DFT results

Compound & Space group & System & Theory & Remark & Result & experiment \\
\hline
AuCuNi2 & I-4m2, #119 & neutral V(Ni) center (site 1 of 2), 32-atom cell & DFT (PBEsol) & - & DOS within ~0.4 eV of EF 1.250 states/eV per atom; degree of spin polarisation around EF -35.83 %; net spin magnetisation per cell 5.3 Bohr magnetons; largest on-site spin moment 0.373 Bohr magnetons & - \\
2H-AlCuO2 & P6_3/mmc, #194 & Fe(Cu) center, 1 in 8 & vdW-DF-cx+U+SOC & - & net spin magnetisation per cell 2.999 Bohr magnetons; largest on-site spin moment 3.121 Bohr magnetons; max. abs. orbital moment on a single atom 1.749 Bohr magnetons & - \\
FeNi5(0 1 0) & Cmmm, #65 & 15.6 Å film & DFT-LDA & - & E_vac − EF 4.66 eV & - \\
Al2HfTi2 & P4/mbm, #127 & - & r2SCAN meta-GGA & - & mean atomic volume 17.6 Å³/atom & - \\
Nb2V3Al & R-3m & - & PET-MAD-S 1.6 (machine-learned potential) & - & E_f -0.12 eV atom⁻¹ & - \\
Ca2YAu3 & Cmmm & - & r2SCAN meta-GGA & - & unit-cell parameter a 5.069 angstrom; cell parameter along the b axis 15.39 angstrom; unit cell dimension c 3.581 angstrom; density 9.031 g/cm^3; mean nearest-neighbour distance 3.057 angstrom; smallest interatomic separation 3.008 angstrom & - \\
BiCaIO2(1 0 0) & I4mm, #107 & 6.0 Å film & TASK & - & ionization energy 4.05 eV & - \\
NiO3Pt & R-3, #148 & - & DFT (PBEsol) & not the ground state & mean atomic volume 10.3 Å³/atom & - \\
Ge-III & - & - & GAM & - & mean atomic volume 23.1 Å³/atom & volume 20.45 Å³/atom (diffraction) \\
ordered Mg0.4Cd0.6S0.2Se0.8 & Imm2, #44 & neutral V(Cd) center (next to 1 S and 3 Se), 30-atom cell & vdW-DF2 & doubtful: the moment doesn't fit the electron count, so bands are partly filled on this k-mesh & net spin magnetisation per cell 1.546 Bohr magnetons; largest on-site spin moment 0.374 Bohr magnetons & - \\
melanothallite (Cl2Cu2O) & - & S(O) center, 1 in 6 & r2SCAN meta-GGA & - & DOS within ~0.4 eV of EF 0.642 states/eV per atom & - \\
A15 Nb3Sn & Pm-3n, #223 & Cu(Nb) center, 1 in 24 & r2SCAN meta-GGA & - & unit-cell parameter a 5.290 angstrom; average of the 14 shortest interatomic distances from the doping site 3.088 angstrom; volumetric strain based on volume per atom -0.828 % & - \\
AsSr2 & I4/mmm, #139 & P(As) center, 1 in 10 & HSE06 hybrid DFT & doubtful: it includes the strain energy of another functional's geometry & substitution energy 0.38 eV & - \\
Y2AgZn4Al3 & P-4m2 & neutral Zn vacancy (site 2 of 3), 30-atom cell, from the pure elements & PET-MAD-S 1.6 (machine-learned potential) & - & formation energy 0.72 eV & - \\
AuSn4(1 1 0) & I4_1/a, #88 & 8.8 Å film & DFT (PBEsol) & - & calculated VBM–CBM gap 0.00 eV & - \\
In2TeS & R3m & sheet, 3 layers & r2SCAN+D3(BJ) & doubtful & ionization energy 5.93 eV & - \\